compound  space group  system  method  remark  result  expt.
trigonal zinc silicon nitride  No. 156  -  revPBE  -  energy of formation -0.46 eV per atom  -
tetragonal K2Ag2SeTe  No. 99  -  PBEsol  -  volume 27.0 Å³ per atom  -
trigonal magnesium germanium nitride  No. 156  at 4 GPa  PBE  -  theoretical smallest direct gap 0.403 eV  MgGeN2 (Pna21): band gap 4.28 eV (film, optical transmittance)
trigonal TiSiC2  No. 156  -  PET-MAD-S 1.6 (machine-learned potential)  without LO-TO splitting  top optical phonon 788 cm⁻¹  -
rhombohedral Ga7P6As  No. 160  -  PET-MAD-S 1.6 (machine-learned potential)  without LO-TO splitting  top optical phonon 382 cm⁻¹  -
tetragonal hafnium niobium nitride (HfNb4N5)  No. 87  -  WC  -  density of states within about 0.2 eV of the Fermi level 0.316 states/eV per atom  -
orthorhombic SnSiO4  No. 65  +2.4% biaxial strain in the (001) plane  PBE  -  volume 10.6 Å³ per atom  -
rhombohedral NbSSe  No. 160  -  PBE  doubtful: it includes the strain energy of another functional's geometry  energy of formation -0.95 eV per atom  -
MoW2S9  Cmmm  at 3 GPa  PBEsol  -  density of states within about 0.4 eV of the Fermi level 0.586 states/eV per atom  -
trigonal magnesium silicon nitride  No. 156  on the lattice of MgGeN2  LDA  -  mean electron mass 0.26 electron masses  -
orthorhombic gallium scandium nitride (GaSc3N4)  No. 65  -  PBE  -  shear modulus (Hill average) 125.0 GPa; Young's modulus (Hill average) 309.0 GPa; Poisson's ratio (Hill average) 0.236; longitudinal speed of sound in a polycrystal 8.619 km/s; transverse speed of sound in a polycrystal 5.067 km/s  -
tetragonal Sr2NiTeO6  No. 87  -  PBE+U  -  net moment 0.00 μB per atom  -
tetragonal barium tin titanium oxide (Ba2SnTiO6)  No. 123  +4.5% biaxial strain in the (001) plane, other dimensions held  PBE  doubtful  longest distance from Ti to its first shell of neighbours 2.082 Å  -
monoclinic Cs2Pb2Cl3Br3  No. 8  +1.6% biaxial strain in the (100) plane  HSE06@PBE  -  theoretical smallest direct gap 2.306 eV  unstrained CsPbBr1.5Cl1.5 (alloy, Pnma): band gap 2.6 eV (diffuse reflectance)
rhombohedral cesium lutetium sulfide (CsLuS2)  No. 166  -  revPBE  -  theoretical band gap 2.26 eV  -
SnHf3Se8  P-4  -  PET-MAD-S 1.6 (machine-learned potential)  -  shear modulus (Hill average) 5.08 GPa; Young's modulus (Hill average) 13.26 GPa; elastic constant C11 20.34 GPa; elastic constant C12 1.43 GPa; elastic constant C13 11.91 GPa; elastic constant C33 16.42 GPa  -